Computed values

formula, space group, system, method, remark, result, experimental value
triclinic C18H10Cl2O2S2, "P-1, No. 2", -, r²SCAN+D3(BJ), -, b 8.759 Å; cell parameter along the c axis 11.20 Å; D_calc 1.750 g/cm3; average nearest-neighbour interatomic distance 1.266 Å; shortest O nearest-neighbour distance 1.225 Å; largest O–ligand distance in the first coordination shell 1.225 Å, "a = 3.861, b = 8.825, c = 11.232 Å (single crystal, 130 K, single-crystal X-ray diffraction, on the paper's own axes)"
C18H10Te4, P-1, at 1.5 GPa, r²SCAN+D3(BJ), doubtful: two programs disagree under rVV10, b 7.208 Å; volumetric strain -8.993 %, -
triclinic BaAu2SiS3Se, "P1, No. 1", -, r2SCAN, doubtful: two programs disagree under PBEsol, b 6.436 Å, -
monoclinic C10H9NO2, "P21, No. 4", under 1 GPa, r²SCAN+D3(BJ), doubtful: two programs disagree under rVV10, b 4.122 Å; volumetric strain -6.679 %, -
monoclinic Ag8Cu, "C2/m, No. 12", (100) in-plane biaxial strain of +4.5%, r2SCAN, -, b 2.992 Å; cell parameter along the c axis 12.39 Å; D_calc 9.745 g/cm3; average nearest-neighbour interatomic distance 2.780 Å; (100) out-of-plane strain -3.788 %, -
monoclinic K2AuCuSe2, "C2/m, No. 12", -, PBEsol, doubtful, b 4.796 Å, -
orthorhombic CoNi3Si4, "Pmc21, No. 26", (001) in-plane biaxial strain of -4.5%, r2SCAN, -, b 5.405 Å; D_calc 6.418 g/cm3; average nearest-neighbour interatomic distance 2.238 Å; shortest Ni nearest-neighbour distance 2.248 Å; (001) out-of-plane strain 4.490 %, -
monoclinic C8H18As2O4, "C2/m, No. 12", -, HSE06+D3, -, b 6.926 Å; cell parameter along the c axis 8.079 Å; D_calc 1.592 g/cm3; average nearest-neighbour interatomic distance 1.146 Å; lattice angle β of the conventional cell 110.6 deg; shortest As nearest-neighbour distance 1.516 Å, -
Mn2CoPb3, Cmmm, -, PBEsol, doubtful, b 9.393 Å, -
triclinic C8H12S4, "P-1, No. 2", -, rVV10, doubtful, b 6.685 Å, -
triclinic C10H24Cu2N4O8, "P-1, No. 2", under 0.5 GPa, r²SCAN+D3(BJ), not the ground state, b 8.129 Å; D_calc 1.954 g/cm3; average nearest-neighbour interatomic distance 1.181 Å; shortest H nearest-neighbour distance 1.085 Å; largest H–ligand distance in the first coordination shell 1.098 Å; volumetric strain -2.830 %, -
monoclinic C20H8S2, "P21/c, No. 14", -, r²SCAN+D3(BJ), doubtful: two programs disagree under rVV10, b 4.276 Å, "a = 9.659, b = 4.373 Å (single crystal, 173 K, single-crystal X-ray diffraction, on the paper's own axes)"